{"compound": "C3 Ge1 Si4", "space_group": "P-43m, No. 215", "system": "uniaxially strained by -1% along [111]", "method": "MACE-MPA-0 (machine-learned potential)", "cell volume per atom [A^3/atom]": 12.7}
{"compound": "HfTiFe2H2", "space_group": "Amm2", "system": "-0.8% biaxial strain in the (001) plane", "method": "PBE", "cell volume per atom [A^3/atom]": 10.3}
{"compound": "SnSi7C8", "space_group": "R3m", "system": "+2% uniaxial strain along [11-20]", "method": "PBE", "cell volume per atom [A^3/atom]": 11.3}
{"compound": "C1 Ge7", "space_group": "P3m1, No. 156", "method": "PET-OMat-S (machine-learned potential)", "cell volume per atom [A^3/atom]": 20.9}
{"compound": "Ge1 O4 Si1", "space_group": "P-6m2, No. 187", "method": "PBEsol", "remark": "doubtful", "cell volume per atom [A^3/atom]": 19.3}
{"compound": "Si", "space_group": "I-43m", "method": "LDA", "cell volume per atom [A^3/atom]": 21.7, "experimental value": "Si (Fd-3m): volume = 20.02 Å³/atom (298 K, diffraction)"}
{"compound": "orthorhombic PdS2", "space_group": "Pbca", "system": "-1% biaxial strain in the (001) plane", "method": "rev-vdW-DF2", "cell volume per atom [A^3/atom]": 19.0, "experimental value": "unstrained PdS2 (Pbca): volume = 18.99 Å³/atom (diffraction)"}
{"compound": "C1 Mo1 Nb1 Si1", "space_group": "R3m, No. 160", "method": "PBEsol", "cell volume per atom [A^3/atom]": 13.4}
{"compound": "ZrNF", "space_group": "F-43m", "method": "vdW-DF-C09", "cell volume per atom [A^3/atom]": 11.5}
{"compound": "Al2 In1 N3", "space_group": "P-3m1, No. 164", "method": "LDA", "cell volume per atom [A^3/atom]": 9.5}
{"compound": "rock-salt TiN", "space_group": "Fm-3m", "system": "+0.5% uniaxial strain along [001]", "method": "GFN1-xTB (tight binding)", "cell volume per atom [A^3/atom]": 9.2, "experimental value": "unstrained TiN (Fm-3m): volume = 9.51 Å³/atom (diffraction)"}
{"compound": "NbRu2Ti", "space_group": "Fm-3m", "method": "PBEsol", "cell volume per atom [A^3/atom]": 14.8}